First-principles data

BaSn₂ (Pnma) was studied in DFT (r2SCAN), where its mean atomic volume equals 37.3 Å^3/atom. Experimentally, BaSn2 (P-3m1) has a volume of 34.65 Å³/atom (293 K, diffraction).
KAuICl (R3m) was studied in DFT (r2SCAN), where its C44 equals -0.41 GPa.
Within PET-OMAD-S (machine-learned potential), InAl₂As₃ (I4̄m2) is found to have a modulus of rigidity (Hill average) of 30.33 GPa, a Hill Young's modulus E_H of 78.32 GPa, a C11 of 111.2 GPa, a C12 of 28.19 GPa, a C13 of 49.09 GPa and a C33 of 88.06 GPa.
Mg3ZnO4 (P-43m) was studied in DFT (r2SCAN), where its ΔH_f equals -2.59 eV atom⁻¹.
Within hybrid DFT (HSE06), CrAu₄ (C2/m) is found to have a mean atomic volume of 17.3 Å^3/atom.
Within DFT (r2SCAN), Ba₂PtAu (Amm2) is found to have a lattice parameter along the a axis of 4.775 angstrom, a unit-cell parameter c of 11.92 angstrom, a ρ_calc of 8.777 g cm⁻³, an average distance from each atom to its closest neighbor of 3.167 angstrom and a minimum first-shell coordination distance d_min of Pt of 2.997 angstrom.
Within rMS-RPBEl, NbW (Fd3̄m) is found to have a calculated band gap E_g of 0.00 eV.
Within MACE-MPA-0 (machine-learned potential), In₂BiSbS₆ (Pmn2₁) is found to have a mean atomic volume of 25.6 Å^3/atom.
Within hybrid DFT (HSE06), KCoO₂ (P4/nmm) ((001) biaxial strain, ε = -2%) (remark: not the ground state) is found to have a strain perpendicular to the (001) plane of 1.956 %.
Within AK13, LuInSe2 (R-3m) is found to have a calculated band gap E_g of 1.37 eV.
Within rMS-RPBEl, ZrRuFeSn (F-43m) (+2.4% uniaxial strain along [110]) is found to have an E(ε) − E(0) of 7.685 meV per atom and a uniaxial stress σ (positive in tension) of 6.551 GPa.
VTiSiC₃ (P3m1) (at a pressure of 6 GPa) was studied in HISS, where its DOS within ~0.2 eV of E_F equals 0.226 states/eV per atom.